Calculated properties

crystal; space group; case; measured; method; remark; result
rhombohedral BaYbPBr; R3m; -; -; DFT (PBE); -; "lattice constant a 4.445 Å; lattice constant c 22.55 Å; density 5.441 g/cm³; mean distance to the nearest neighbour 3.038 Å; shortest distance from Yb to its first shell of neighbours 2.899 Å; longest distance from Yb to its first shell of neighbours 3.230 Å"
orthorhombic CoNiGeSi; Pmmm; at a pressure of 6 GPa; -; DFT (PBEsol); -; "lattice constant a 2.791 Å; lattice constant b 3.996 Å; lattice constant c 4.000 Å; density 8.129 g/cm³; mean distance to the nearest neighbour 2.437 Å; shortest distance from Ge to its first shell of neighbours 2.437 Å"
trigonal Na₁₄MnNiO₉; P3; -; -; PBE+U; -; "lattice constant a 6.685 Å; lattice constant c 9.429 Å"
trigonal InGaPAs; P3m1; +1% biaxial strain parallel to (0001); -; DFT (PBE); -; "lattice constant a 4.166 Å; lattice constant c 13.59 Å; density 4.723 g/cm³; mean distance to the nearest neighbour 2.506 Å; shortest distance from In to its first shell of neighbours 2.566 Å; longest distance from In to its first shell of neighbours 2.680 Å"
orthorhombic ZnSiO₃; Ibam; -0.75% uniaxial strain parallel to [100]; unstrained ZnSiO3 (ilmenite, R-3): density = 5.253 g/cm³ (X-ray density, powder X-ray diffraction); DFT (PBEsol); -; "lattice constant a 9.284 Å; lattice constant b 10.97 Å; lattice constant c 5.490 Å; density 3.360 g/cm³; mean distance to the nearest neighbour 1.688 Å; shortest distance from Si to its first shell of neighbours 1.625 Å"
hexagonal NaNbSe₂; P6₃/mmc; -; a = 3.476, c = 15.366 Å (diffraction); DFT (PBE); -; "lattice constant a 3.573 Å; lattice constant c 15.02 Å; density 5.476 g/cm³; mean distance to the nearest neighbour 2.716 Å"
delta-NbN; -; -; a = 4.388 Å (fcc), density = 8.4 g/cm³ (fcc, 298 K); DFT (PBEsol); -; "lattice constant a 4.378 Å; density 8.460 g/cm³; mean distance to the nearest neighbour 2.189 Å; shortest distance from Nb to another atom 2.189 Å"
GeBi2Te4; -; sheet; -; DFT (PBE); -; "lattice constant a 4.345 Å; mean distance to the nearest neighbour 3.041 Å; height between the outermost atoms 11.35 Å; shortest distance from Te to its first shell of neighbours 2.861 Å; longest distance from Te to its first shell of neighbours 3.346 Å"
rhombohedral Si₄C₃Ge; R3m; -; -; rev-vdW-DF2; -; "lattice constant a 3.048 Å; lattice constant c 39.56 Å; density 3.458 g/cm³; mean distance to the nearest neighbour 1.957 Å"
orthorhombic CsFeS₂; Immm; -1.5% biaxial strain parallel to (001); "CsFeS2 (Immm): a = 5.42, b = 7.13, c = 11.92 Å (diffraction, on the paper's own axes); unstrained CsFeS2 (Immm): density = 3.64 g/cm³ (X-ray density, X-ray diffraction)"; DFT (PBE); -; "lattice constant a 5.247 Å; lattice constant b 7.111 Å; lattice constant c 12.63 Å; density 3.565 g/cm³; mean distance to the nearest neighbour 2.543 Å; shortest distance from Fe to its first shell of neighbours 2.201 Å"
alpha-Si₃N₄; P31c; +2.4% uniaxial strain parallel to [0001]; unstrained Si3N4 (α, P31c): a = 7.759, c = 5.613 Å, density = 3.2 g/cm³ (ceramic, hot pressed); DFT (PBE); -; "lattice constant a 7.768 Å; lattice constant c 5.796 Å; density 3.076 g/cm³; mean distance to the nearest neighbour 1.745 Å; shortest distance from Si to its first shell of neighbours 1.738 Å; longest distance from Si to its first shell of neighbours 1.775 Å"
tetragonal Pb₂STe; P4/nmm; at a pressure of 3 GPa; -; r2SCAN meta-GGA; -; "lattice constant a 4.372 Å; lattice constant c 12.24 Å; density 8.145 g/cm³; mean distance to the nearest neighbour 2.947 Å"
Cd3HgZn2Te6; P3m1; at 1.5 GPa; -; DFT (PBE); -; "lattice constant a 4.495 Å; lattice constant c 22.33 Å; density 6.094 g/cm³; mean distance to the nearest neighbour 2.736 Å; shortest distance from Te to its first shell of neighbours 2.650 Å; longest distance from Te to its first shell of neighbours 2.824 Å"
MoCoSi; Amm2; +0.5% uniaxial strain along [001]; -; DFT (PBEsol); -; "lattice constant a 7.367 Å; lattice constant b 4.783 Å; lattice constant c 8.176 Å; density 8.436 g/cm³; mean distance to the nearest neighbour 2.400 Å; shortest distance from Mo to its first shell of neighbours 2.656 Å"
trigonal YSc₅N₆; P3̄m1; -2.4% biaxial strain parallel to (0001); -; DFT (PBEsol); -; "lattice constant a 3.132 Å; lattice constant c 15.90 Å; density 4.888 g/cm³; mean distance to the nearest neighbour 2.234 Å; shortest distance from N to its first shell of neighbours 2.224 Å; longest distance from N to its first shell of neighbours 2.331 Å"
orthorhombic Cs₂Ni₃P₂I₂; Fmm2; -; -; DFT (PBEsol); -; "lattice constant a 6.302 Å; lattice constant b 14.94 Å; lattice constant c 10.87 Å; density 4.916 g/cm³; mean distance to the nearest neighbour 2.589 Å; shortest distance from Cs to its first shell of neighbours 3.610 Å"
TiCo6Ge6; P6/mmm; -1% biaxial strain in the (11-20) plane; -; DFT (PBEsol); -; "lattice constant a 4.934 Å; lattice constant c 7.564 Å; density 8.644 g/cm³; mean distance to the nearest neighbour 2.399 Å; shortest distance from Ge to its first shell of neighbours 2.358 Å; longest distance from Ge to its first shell of neighbours 2.580 Å"
trigonal CsCu₃S₂; P3̄m1; -1.5% uniaxial strain parallel to [11̄00]; -; DFT (PBE); -; "lattice constant a 5.362 Å; lattice constant c 6.789 Å; density 3.770 g/cm³; mean distance to the nearest neighbour 2.419 Å; shortest distance from Cs to its first shell of neighbours 3.622 Å; longest distance from Cs to its first shell of neighbours 3.635 Å"
orthorhombic Bi₂FeAlO₆; Pmm2; -; -; rev-vdW-DF2; not the ground state; "lattice constant a 3.688 Å; lattice constant b 7.364 Å; lattice constant c 4.707 Å; density 7.752 g/cm³; mean distance to the nearest neighbour 1.947 Å"
WMoSeTe3; P3m1; -1.5% biaxial strain in the (0001) plane; -; rev-vdW-DF2; -; "lattice constant a 3.425 Å; lattice constant c 13.91 Å; density 8.714 g/cm³; mean distance to the nearest neighbour 2.666 Å; shortest distance from Te to its first shell of neighbours 2.719 Å; longest distance from Te to its first shell of neighbours 2.723 Å"
orthorhombic W₄Mo; Fmmm; -; -; DFT (PBE); -; "lattice constant a 3.178 Å; lattice constant b 4.501 Å; lattice constant c 22.50 Å; density 17.15 g/cm³; mean distance to the nearest neighbour 2.752 Å; shortest distance from W to its first shell of neighbours 2.749 Å"
MgCu; P4mm; -; -; DFT (PBEsol); -; "lattice constant a 3.084 Å; lattice constant c 9.748 Å; density 4.719 g/cm³; mean distance to the nearest neighbour 2.617 Å"
monoclinic Na₂CoVF₇; C2/m; -; -; PBE+U; -; "lattice constant a 13.00 Å; lattice constant b 7.367 Å; lattice constant c 7.593 Å; β of the conventional cell 125.7 °"
tetragonal Y₄Co₃Ga₁₆; P4/mmm; -; -; DFT (PBE); -; "lattice constant a 6.035 Å; lattice constant c 11.13 Å"
HfTi3O8; Cmmm; +0.5% biaxial strain in the (001) plane; -; DFT (PBEsol); -; "lattice constant a 6.584 Å; lattice constant b 6.625 Å; lattice constant c 6.007 Å; density 5.705 g/cm³; mean distance to the nearest neighbour 1.959 Å; shortest distance from Ti to its first shell of neighbours 1.938 Å"
orthorhombic SrFe₂ZrO₆; Imm2; +1% biaxial strain parallel to (001); -; DFT (PBEsol); -; "lattice constant a 5.477 Å; lattice constant b 7.560 Å; lattice constant c 5.256 Å; density 5.898 g/cm³; mean distance to the nearest neighbour 1.988 Å; shortest distance from Fe to its first shell of neighbours 1.873 Å"
Ba3Eu2Hg5Sn; P-6m2; -; -; PBE+U; -; "lattice constant a 6.154 Å; lattice constant c 11.64 Å"
α-FeSO₄; -; magnetic ordering: ferromagnetic; FeSO4 (α, CrVO4 type, Cmcm): density = 3.65 g/cm³ (powder, X-ray density); DFT (PBE); -; "lattice constant a 5.306 Å; lattice constant b 8.116 Å; lattice constant c 6.740 Å; density 3.476 g/cm³; mean distance to the nearest neighbour 1.581 Å"
CuNbO3; R-3c; at 6 GPa; -; DFT (PBEsol); -; "lattice constant a 5.117 Å; lattice constant c 14.07 Å; density 6.383 g/cm³; mean distance to the nearest neighbour 1.946 Å"
tetragonal CuSn₃O₄; P4mm; at a pressure of 1 GPa; -; rev-vdW-DF2; -; "lattice constant a 3.835 Å; lattice constant c 8.822 Å; density 6.188 g/cm³; mean distance to the nearest neighbour 2.131 Å; mean distance from the Cu site to its 4 nearest neighbours 1.951 Å"
trigonal SrAl₂Si₂; P3̄m1; -; a = 4.19, c = 7.429 Å (trigonal CaAl2Si2-type, powder XRD); DFT (PBE); -; "lattice constant a 4.209 Å; lattice constant c 7.445 Å; density 2.875 g/cm³; mean distance to the nearest neighbour 2.667 Å"
monoclinic PdNiGe₂; P2₁/m; +0.5% biaxial strain parallel to (001); -; DFT (PBE); -; "lattice constant a 5.634 Å; lattice constant b 3.575 Å; lattice constant c 6.062 Å; density 8.442 g/cm³; mean distance to the nearest neighbour 2.423 Å; shortest distance from Ni to its first shell of neighbours 2.360 Å"